| Crystal | Space group | Functional | Remark | V/N [Å³ per atom] | experiment |
|---|---|---|---|---|---|
| TlNiO3 | Pnma | r2SCAN meta-GGA | - | 10.6 | TlNiO3 (P21/c): volume = 10.66 Å³/atom (diffraction) |
| Na5H4F | C2/m | r2SCAN meta-GGA | - | 13.4 | - |
| YZn2Ge2 | Cmcm | r²SCAN+SOC | - | 18.4 | - |
| BaNCOI | Pnma | HSE06 hybrid DFT | - | 24.1 | volume = 23.53 Å³/atom (298 K, diffraction) |
| HfTiTe3Se | P1 | r²SCAN+D3(BJ) | - | 27.9 | - |
| niobium(III) oxide | C2/c | r2SCAN meta-GGA | - | 11.3 | - |
| BeAg2I4 | I-42m | r2SCAN meta-GGA | - | 35.5 | - |
| WRu4 | I4/m | r2SCAN meta-GGA | - | 14.1 | - |
| K2OsBr6 | C2/m | HSE06 hybrid DFT | - | 32.6 | K2OsBr6 (Fm-3m): volume = 30.35 Å³/atom (diffraction) |
| Y2Ga4ScAlN8 | Amm2 | DFT (PBEsol) | - | 13.0 | - |
| V6MoWMn8 | Fmmm | r2SCAN meta-GGA | - | 12.1 | - |
| La6P5S | C2/m | r²SCAN+D4 | - | 27.3 | - |
| Mn2Co3Al | Cmmm | DFT (PBEsol) | - | 11.1 | - |
| Fe4Ni3Pt3Cu2 | I4/mmm | DFT (PBEsol) | - | 12.1 | - |
| 2H-AuAlO2 | - | DFT (PBEsol) | - | 11.1 | - |
| CsCaBr3 | Cmcm | BLYP | - | 39.7 | - |
| Pb6STe5 | C2/m | GFN1-xTB (tight binding) | - | 28.7 | - |
| Ba2Hf2ZrO8 | C2/m | OFR2 | - | 16.1 | - |
| Sr2Ba3CaN2Sb2 | Fmmm | r²SCAN+D3(BJ)-ATM | - | 29.5 | - |
| ordered Pt3Ge1.5Si0.5 | Amm2 | r2SCAN meta-GGA | - | 15.9 | - |
| Cu2CdSiTe4 | Fmm2 | DFT (PBEsol) | - | 27.2 | - |
| AgRa2ReS2O4 | I4/mmm | PET-MAD-S 1.6 (machine-learned potential) | - | 20.2 | - |
| Cs4MgP2 | R-3m | WC | - | 42.6 | - |
| Hf2ScPt2Ag3 | Amm2 | MACE-MPA-0 (machine-learned potential) | - | 19.3 | - |
| Mg3Zn2CdSe3Te3 | Cm | PET-MAD-S 1.6 (machine-learned potential) | - | 28.6 | - |
| La2Zn3Ga2 | C2/m | r2SCAN meta-GGA | - | 21.5 | - |
| CuAgZnBr4 | P222 | HSE06 hybrid DFT | - | 29.2 | - |
| CsKAg2F6 | I422 | DFT (PBEsol) | - | 16.6 | - |
| MoCo8 | I4/mmm | r2SCAN meta-GGA | doubtful | 11.3 | - |
| Fr4Mg2Se3S | Cm | r2SCAN meta-GGA | - | 38.1 | - |
| K3RbCl8F4 | I4/mmm | PET-MAD-S 1.6+D3(BJ) (machine-learned potential) | - | 24.5 | - |
| BaSrHfS4 | Cmmm | r2SCAN meta-GGA | - | 26.7 | - |